Calculated properties

crystal; space group; case; measured; functional; remark; result
hexagonal Ti3Se2Te4; P-6m2; -; -; r²SCAN+rVV10; -; calculated band gap 0.00 eV
monoclinic Ca2Zr3O8; C2/m; -; -; rigid-ion Morse (force field); -; bulk modulus B 116 GPa
cubic Y3Tl; Pm-3m; -; -; DFT-LDA; -; min. optical phonon freq. at Γ (imag. as negative) 90.71 cm⁻¹
Sn2PbCdTe4; Cmmm; -; -; r2SCAN meta-GGA; -; bulk modulus B 46 GPa
orthorhombic LiMgFeO3; Imm2; uniaxially strained by +0.75% along [001]; -; HSE06 hybrid DFT; -; total magnetic moment per atom 0.00 μ_B/atom
tetragonal Ca5Au4Mg; P4/mmm; -; -; r2SCAN meta-GGA; -; density of states N(E) averaged over approximately EF ± 0.2 eV 0.651 states/eV per atom
orthorhombic SrCdCu4O6; Pmm2; -; -; DFT-LDA; doubtful: it includes the strain energy of another functional's geometry; formation energy per atom -1.27 eV per atom
c-boron monophosphide; -; -; volume = 11.68 Å³/atom (diffraction); PET-MAD-S 1.6 (machine-learned potential); -; mean atomic volume 11.7 Å³ per atom
monoclinic Cs2Se5; C2/m; -; -; r2SCAN meta-GGA; -; formation energy per atom -0.72 eV per atom
orthorhombic Rh5RuAl6; Cmmm; -; -; MS0; -; mean atomic volume 13.1 Å³ per atom
ScTiNi; Pnma; -; -; HSE06 hybrid DFT; -; min. optical phonon freq. at Γ (imag. as negative) 110.1 cm⁻¹
orthorhombic B4BiAsSb2; Amm2; (001) plane strained biaxially by +1.6%; -; HLE17; -; median of the energy distribution of optical transitions 4.511 eV
fcc argon; Fm-3m; -; -; rVV10; -; mean atomic volume 34.1 Å³ per atom
beta-manganese(II) pyrovanadate; -; -; -; PET-OMat-S (machine-learned potential); without LO-TO splitting; highest phonon wavenumber at q = 0 (without LO–TO splitting) 853 cm⁻¹
rhombohedral diantimony trisulfide (Sb2S3); R-3c; 0.5 GPa; Sb2S3 (Pnma) at ambient pressure: smallest direct gap = 1.72 eV (single crystal, direct, optical absorption); GLLB-SC; -; calculated minimum direct band gap 2.143 eV
tetragonal SrMgAg5; I-4m2; -; -; HSE06 hybrid DFT; -; "elastic constant C33 103.6 GPa; elastic constant C44 17.79 GPa; polycrystalline Poisson's ratio ν (Hill average) 0.347; aggregate compressional wave velocity VP 3.368 km/s; transverse sound velocity vt of the polycrystalline aggregate 1.632 km/s; Debye temperature from elastic constants 196.9 K"
SrZn7O8; P3m1; -; -; rigid-ion Morse (force field); -; min. optical phonon freq. at Γ (imag. as negative) 78.43 cm⁻¹
Gd2C; R-3m; -3% uniaxial strain along [0001]; -; DFT (PBEsol); -; "density of states N(E) averaged over approximately EF ± 0.2 eV 0.615 states/eV per atom; Fermi-surface average of vF 2.962 10⁵ m/s; degree of spin polarisation around EF -7.15 %; maximum spin magnetic moment on a single atom 7.088 μ_B; energy difference ΔE with respect to the unstrained lattice 3.997 meV per atom; applied uniaxial stress (σ > 0 for tension) -2.145 GPa"
Ga6As3Sb2Bi; C2/m; on the lattice of Sc6As3Sb2Bi; -; r2SCAN meta-GGA; -; density of states N(E) averaged over approximately EF ± 0.4 eV 0.475 states/eV per atom
trigonal In2GaSe2S; P3m1; 1.5 GPa; -; HLE17; -; electron effective mass m* 0.17 m_0
tetragonal RuNiAl2; P4/mmm; -; -; HSE12; without LO-TO splitting; highest phonon wavenumber at q = 0 (without LO–TO splitting) 418 cm⁻¹
tetragonal La2MnZnAs2S2; P-4m2; -; -; DFT-LDA; -; maximum spin magnetic moment on a single atom 3.480 μ_B
monoclinic Ag3Pd5; C2/m; 54% unlike-species pairs, C2/m ordering; -; rev-vdW-DF2; doubtful: the average over energy may be far from the value at the Fermi level itself, and can even change the other way; density of states N(E) averaged over approximately EF ± 0.2 eV 0.903 states/eV per atom
MgMn2GeO6; R3; -; -; MACE-MPA-0 (machine-learned potential); not the ground state; bulk modulus B 161 GPa
rhombohedral CdHg2Zn2S5; R3m; -; -; r²SCAN+D3(BJ); -; mean atomic volume 22.8 Å³ per atom
tetragonal K2ZrPoO6; P4/mmm; 33% unlike-species pairs, P4/mmm ordering; -; r2SCAN meta-GGA; -; "theoretical density 5.460 g cm⁻³; mean nearest-neighbour distance 2.225 Å"
tetragonal CrHfF6; I4/mmm; non-spin-polarized; -; RPA@r²SCAN; -; total energy with respect to the ferromagnetically initialized calculation 1766 meV per Cr atom
monoclinic Ga2SeSTe; Cc; -; -; mTASK; -; calculated band gap 3.07 eV
tetragonal Ta3Al; P4/mmm; -; -; r2SCAN meta-GGA; -; mean atomic volume 17.4 Å³ per atom
Sr2Al2Se5; Ima2; -; -; r2SCAN meta-GGA; -; "theoretical density 4.342 g cm⁻³; mean nearest-neighbour distance 2.574 Å; lattice parameter a 18.08 Å; b-axis length 7.530 Å; unit-cell edge length c 7.013 Å; average Al-site bond length (first coordination sphere) 2.532 Å"
Fe4Co3; I4/mmm; -; -; PBEsol+DMFT; -; calculated band gap 0.00 eV
BaCrS2; P4/nmm; +3% biaxial strain in the (001) plane, other dimensions held; -; WC; -; "density of states N(E) averaged over approximately EF ± 0.2 eV 0.166 states/eV per atom; degree of spin polarisation around EF 84.90 %; maximum spin magnetic moment on a single atom 3.711 μ_B"